At the SCAN level, magnesium aluminum titanium oxide (MgAl2TiO6) [P4/mmm, tetragonal] (remark: doubtful: it includes the strain energy of another functional's geometry) shows a formation energy of -2.7 eV/atom.
At the PET-OMat-S (machine-learned potential) level, scandium aluminum nitride (Sc2AlN3) [Imm2, orthorhombic] shows a wavenumber of the lowest-lying optical phonon at the Brillouin zone centre (negative if imaginary) of 178.1 1/cm.
At the r2SCAN+SOC level, a freestanding sheet of titanium tin selenide (TiSnSe4) (in-plane ε_xx = ε_yy = +3.2%) (remark: doubtful) shows a N(E) within ~0.2 eV of E_F of 0.200 states/eV per atom.
At the DFT-PBEsol level, ordered Hf0.5Ti0.5VO4 [P2, monoclinic] shows a V/N of 12 A^3/atom.
At the rev-vdW-DF2 level, ordered Sn0.75Ge0.25S2 [P2/m, monoclinic] (in the Sn3GeSe8 lattice) shows a hole eff. mass (directional harmonic avg.) of 0.394 m₀.
According to DFT-PBEsol, ordered Mg0.25Cd0.5Zn0.25O [Pm, monoclinic] (-0.8% equibiaxial strain in (100)) has a cell parameter a of 5.349 Å, a unit-cell parameter b of 3.380 Å, a c of 6.080 Å, a mass per unit volume of 5.717 g/cm³, an avg. NN distance r_NN of 2.018 Å and a shortest Cd–neighbor distance in the first coordination shell of 2.176 Å.
According to DFT (LDA), intermetallic Fe2PtPd [Cmmm, orthorhombic] (at 8 GPa) has a magnetic moment of 1.6 μ_B/atom.
According to HSE06@PBE, ordered In0.5Ga0.5Te [P-6m2, hexagonal] has a calculated smallest direct gap of 0.858 eV.
According to DFT-PBEsol, Cr3AgN [P-4m2] has a N(E) within ~0.4 eV of E_F of 0.870 states/eV per atom and a maximum spin magnetic moment on a single atom of 2.251 μ_B.
At the DFT-PBE level, InGaNAs [Pm, monoclinic] ((001) in-plane biaxial strain of +1%, no out-of-plane cell relaxation) shows a N(E) within ~0.4 eV of E_F of 0.115 states/eV per atom, a total energy per atom referenced to zero strain of 1.978 meV per atom and a mean in-plane stress σ_∥ (positive = tensile) of 1.678 GPa.
At the RPBE level, platinum palladium bromide (PtPdBr8) [Imm2, orthorhombic] shows a Debye temperature Θ_D from the average sound velocity of 110.5 K.
At the DFT-PBE level, intermetallic RhCu [P-6m2, hexagonal] shows a formation energy of 0.1 eV/atom.
At the DFT-PBE level, pyrophanite (MnTiO3) [R-3] shows a V/N of 11 A^3/atom. Measurements on MnTiO3 (R-3) find a volume of 10.89 Å³/atom (diffraction).
At the DFT-PBE level, barium hafnium telluride (Ba2HfTe4) [I4/mmm, tetragonal] shows a formation energy of -1.3 eV/atom.
According to r2SCAN+D3(BJ), ordered SnS0.75SeTe0.25 [P3m1, trigonal] ([0001] axis strained uniaxially by +3%) has a V/N of 26 A^3/atom.
According to DFT-PBEsol, barium cadmium selenide (BaCd3Se4) [Pm-3m, cubic] (remark: doubtful: it includes the strain energy of another functional's geometry) has a formation energy of -0.6 eV/atom.